ordered Mg0.25Cd0.75Te (space group P3m1)
functional: DFT-PBEsol
remark: without LO-TO splitting
top zone-centre optical mode: 256 cm^-1

NSe2O (space group P-1), at p = 1 GPa
functional: PET-OMat-S+D3(BJ) (machine-learned potential)
remark: without LO-TO splitting
top zone-centre optical mode: 773 cm^-1

Sr2LuBiO6 (space group C2/m)
functional: DFT-r2SCAN
remark: without LO-TO splitting
top zone-centre optical mode: 682 cm^-1

YRh2Sn (space group I4/mmm), strained +4.5% in shear between [110] and [001]
functional: DFT-r2SCAN
remark: without LO-TO splitting
top zone-centre optical mode: 211 cm^-1

BaMg2Zn2 (space group Cmmm)
functional: DFT-HSE06
remark: without LO-TO splitting
top zone-centre optical mode: 202 cm^-1

ZrTi2AlIn2 (space group I4/mmm)
functional: DFT-r2SCAN
remark: without LO-TO splitting
top zone-centre optical mode: 322 cm^-1

HfSn2S6 (space group R-3)
functional: vdW-DF
remark: without LO-TO splitting
top zone-centre optical mode: 309 cm^-1

PbZn3Se2Te2 (space group Amm2), keeping the PbCd3Se2Te2 lattice
functional: DFT-r2SCAN
remark: without LO-TO splitting
top zone-centre optical mode: 162 cm^-1

Ti2CuPd5 (space group I4/mmm), -3.6% biaxial strain in the (001) plane, other dimensions held
functional: DFT-r2SCAN
remark: without LO-TO splitting
top zone-centre optical mode: 288 cm^-1

rock salt strontium monoxide (space group Fm-3m)
functional: DFT-PBEsol
remark: without LO-TO splitting
top zone-centre optical mode: 206 cm^-1
measured: highest zone-centre phonon = 227 cm⁻¹ (infrared dielectric response)

Bi2Ti4O11 (space group C2/m)
functional: DFT-r2SCAN
remark: without LO-TO splitting
top zone-centre optical mode: 897 cm^-1

CsKIn2Pb2 (space group P4mm)
functional: SevenNet-0 (machine-learned potential)
remark: without LO-TO splitting
top zone-centre optical mode: 96 cm^-1

Cu2InGaTe4 (space group I-42m), +1% biaxial strain in the (001) plane
functional: DFT-r2SCAN
remark: without LO-TO splitting
top zone-centre optical mode: 210 cm^-1

ordered Sn0.1Ge0.3Si0.6 (space group I-4m2), uniaxial [110] strain of -3%
functional: DFT-PBEsol
remark: without LO-TO splitting
top zone-centre optical mode: 472 cm^-1

Nb4B2SnTe (space group P-6m2)
functional: DFT-PBEsol
remark: without LO-TO splitting
top zone-centre optical mode: 637 cm^-1

AlB2-type ScZn2
functional: DFT-HSE06
remark: without LO-TO splitting
top zone-centre optical mode: 217 cm^-1